Simulation summary

SevenNet-l3i5 (machine-learned potential) predicts that Hg₅Se₄Te [P3m1, #156] has a mean atomic volume of 32.2 Å³ per atom. DFT-PBEsol predicts that Pd2Ni [Pnma] (spins alternating (010) planes) has an electronic density of states near the Fermi level (within about 0.4 eV) of 1.812 states/eV per atom, a maximum spin magnetic moment on a single atom of 0.661 Bohr magnetons and a relative energy E_rel (FM-initialized state taken as zero) of 56.43 meV per Ni atom. DFT (LDA) gives SnGe₅ [P2₁/m, #11] an electronic density of states near the Fermi level (within about 0.4 eV) of 0.074 states/eV per atom. HSE06+D3 predicts that CO₂ [P4₂/mnm, #136] (at 1.5 GPa) has a mean atomic volume of 13.2 Å³ per atom. Experiment gives CO2 (Pa-3) at ambient pressure a volume of 14.82 Å³/atom (150 K, diffraction). DFT-PBEsol gives PbHg₂Zn₃Se₆ [Pmm2, #25] a computed minimum vertical band gap of 0.584 eV. DFT-r2SCAN predicts that TiCu₃ [Pm-3m, #221] (on the lattice of TiPd3) has an avg. NN distance rNN of 2.753 Å and an average distance from the Cu site to its 12 nearest neighbors of 2.753 Å. DFT-PBEsol predicts that MoIrNi [P21/m] (-1.5% biaxial strain in the (001) plane) has an electronic density of states near the Fermi level (within about 0.2 eV) of 0.735 states/eV per atom, an E_strained − E_unstrained of 8.190 meV atom⁻¹ and an average in-plane normal stress (+ tensile, − compressive) of -6.643 GPa. DFT-HSE06 predicts that PbPdSe₂O₆ [C2/c, #15] (on the lattice of BaPdSe2O6) has an avg. NN distance rNN of 1.819 Å and an average distance from the Pb site to its 8 nearest neighbors of 2.793 Å. PET-MAD-S 1.6 (machine-learned potential) predicts that Ta₃W₂Mo [Cmmm, #65] has a bulk elastic modulus of 181 GPa. N12 predicts that HfZr₄C₄N [I4/mmm, #139] has an electronic density of states near the Fermi level (within about 0.2 eV) of 0.163 states/eV per atom. LAK predicts that Fe₄Ir₂GaSn [P-4m2, #115] (on the lattice of Fe4Ir2GaGe) has an electronic density of states near the Fermi level (within about 0.2 eV) of 0.536 states/eV per atom, a spin polarisation in the vicinity of the Fermi level of -42.35 % and a maximum spin magnetic moment on a single atom of 3.086 Bohr magnetons. r2SCAN+rVV10 predicts that Rh₆CoNiAl₈ [I4/mmm, #139] (-1.5% biaxial strain in the (001) plane) has an electronic density of states near the Fermi level (within about 0.4 eV) of 0.353 states/eV per atom, an E_strained − E_unstrained of 6.733 meV atom⁻¹ and an average in-plane normal stress (+ tensile, − compressive) of -5.210 GPa. PET-OMat-S (machine-learned potential) predicts that SrPt₂B₂ [Fddd, #70] (remark: without LO-TO splitting) has a maximum zone-center phonon frequency (no LO-TO splitting) of 672 cm-1. DFT-PBEsol predicts that Zn₅Ir₆Al [Immm, #71] (+2% uniaxial strain along [100]) has a computed bandgap of 0.00 eV. WC predicts that Na₂TcF₆ [P-3m1, #164] (remark: doubtful: the average over energy may be far from the value at the Fermi level itself, and can even change the other way) has an electronic density of states near the Fermi level (within about 0.2 eV) of 1.610 states/eV per atom. DFT-HSE06 gives TiMoN₂ [Pmm2, #25] an electronic density of states near the Fermi level (within about 0.2 eV) of 0.021 states/eV per atom. SevenNet-l3i5 (machine-learned potential) gives La₂Er₂In₂O [I4/mmm, #139] an elastic stiffness c44 of 8.91 GPa, a Poisson's ratio from the Hill-averaged bulk and shear moduli of 0.382, a longitudinal sound velocity vl (polycrystalline) of 3.393 km s⁻¹, a polycrystalline transverse sound velocity of 1.485 km s⁻¹ and a θD from the mean sound velocity of 166.4 K. DFT-r2SCAN predicts that Mn₇Ni [Pmmm, #47] (+3% biaxial strain in the (001) plane) (remark: doubtful) has a magnetization M of 0.50 Bohr magnetons per atom. revTPSS predicts that Sc₂FeAl₄Si₂ [I4/mmm, #139] has an electronic density of states near the Fermi level (within about 0.2 eV) of 0.443 states/eV per atom. DFT-PBEsol predicts that Bi2SbSe4 [Imma] (on the lattice of Bi2SbTe4) has a computed bandgap of 0.00 eV. MACE-MPA-0+D3(BJ) (machine-learned potential) gives γ-InSe (-1.2% biaxial strain in the (10-10) plane) an E_strained − E_unstrained of 1.421 meV atom⁻¹ and an average in-plane normal stress (+ tensile, − compressive) of -0.646 GPa. DFT-HSE06 gives La₃Ag₂NiSn₃ [P-62m, #189] an elastic stiffness c33 of 101.7 GPa, an elastic stiffness c44 of 43.83 GPa, a Poisson's ratio from the Hill-averaged bulk and shear moduli of 0.289, a longitudinal sound velocity vl (polycrystalline) of 3.812 km s⁻¹, a polycrystalline transverse sound velocity of 2.077 km s⁻¹ and a θD from the mean sound velocity of 236.6 K. DFT-r2SCAN gives CoAgCu₆ [Pmm2, #25] an enthalpy of formation of 0.14 eV atom⁻¹. PET-OMat-S (machine-learned potential) gives Ta₄Co₃Ir₃Al₆ [Fmm2, #42] (Fmm2 order with 50% unlike pairs) a mean atomic volume of 14.6 Å³ per atom.